Simulation summary

When Ag2 Al1 Cu1 (space group I4/mmm, #139) is calculated with DFT-PBEsol, the incompressibility is 128 GPa. When MgZrN2 (space group I41/amd) (-3% biaxial strain in the (001) plane) is calculated with DFT-HSE06, the calculated band gap E$_g$ is 1.74 eV. We ran DFT-HSE06 on Al1 Lu2 O6 Sc1 (space group C2/m, #12) and found that its calculated band gap E$_g$ is 5.56 eV. When O2 W1 (space group Fm$\bar{3}$m, #225) (pressure: 15 GPa) is calculated with DFT (LDA), the density of states within about 0.2 eV of the Fermi energy is 1.237 states/eV per atom and the average band velocity magnitude at E$_F$ is 2.331 10⁵ m/s. When Co1 Ni1 Pt1 Si3 (space group R3m, #160) is calculated with DFT-r2SCAN, the lattice parameter a is 3.719 angstrom, the lattice parameter c is 20.25 angstrom, the density is 8.155 g cm⁻³ and the avg. NN distance r$_{NN}$ is 2.304 angstrom. We ran rVV10 on Ge1 In1 S4 Sb1 (space group R3m, #160) and found that its formation energy per atom is -0.47 eV/atom. When Li2 Pb1 Sb2 Sr1 (space group P$\bar{3}$m1, #164) is calculated with SevenNet-l3i5 (machine-learned potential), the elastic stiffness c44 is 12.06 GPa, the Hill-averaged Poisson ratio is 0.322, the aggregate compressional wave velocity V$_P$ is 2.798 km s⁻¹, the isotropic aggregate V$_S$ is 1.433 km s⁻¹ and the θ$_D$^el is 159.7 K. When Hf2TiSe6 (space group R-3) (-1.5% biaxial strain in the (0001) plane) is calculated with r2SCAN+D3(BJ), the strain energy is 5.149 meV/atom and the ⟨σ$_∥$⟩ (tension positive) is -2.301 GPa. We ran HISS on Al1 Zr4 (space group I4/m, #87) and found that its elastic stiffness c33 is 142.6 GPa, its elastic stiffness c44 is 70.02 GPa, its Hill-averaged Poisson ratio is 0.281, its aggregate compressional wave velocity V$_P$ is 5.278 km s⁻¹, its isotropic aggregate V$_S$ is 2.914 km s⁻¹ and its θ$_D$^el is 345.4 K. When ordered Cs$_{0.75}$Rb$_{0.25}$Br$_2$ (space group Cm, #8) is calculated with DFT-PBEsol (remark: doubtful), the hole effective mass (harmonic mean over directions) is 0.722 m_e. We ran DFT-r2SCAN on Mo1 Ti1 (space group Cmmm, #65) and found that its calculated band gap E$_g$ is 0.00 eV. We ran WC on FeSi-type RuSi (space group P213) (+1.5% uniaxial strain along [001]) and found that its calculated band gap E$_g$ is 0.15 eV. When unstrained RuSi (P213) is measured, the band gap is 0.31 eV (activated resistivity).